C8H6N2O5W (P-1): calculated and measured properties

### Volume
| source | value | notes |
|---|---|---|
| r²SCAN+rVV10 | 11.67 Å³/atom | calculated |
| expt. | 12.31 Å³/atom | 153 K, diffraction |